Simulation summary

Within GGA-PBE, MgSnSTe (space group P4/mmm) (at 1.5 GPa) is found to have a V/N of 25.3 A^3/atom.
hcp Sc (space group P63/mmc) was studied in revPBE, where its V/N equals 25.4 A^3/atom. As measured, it has a volume of 24.97 Å³/atom (diffraction).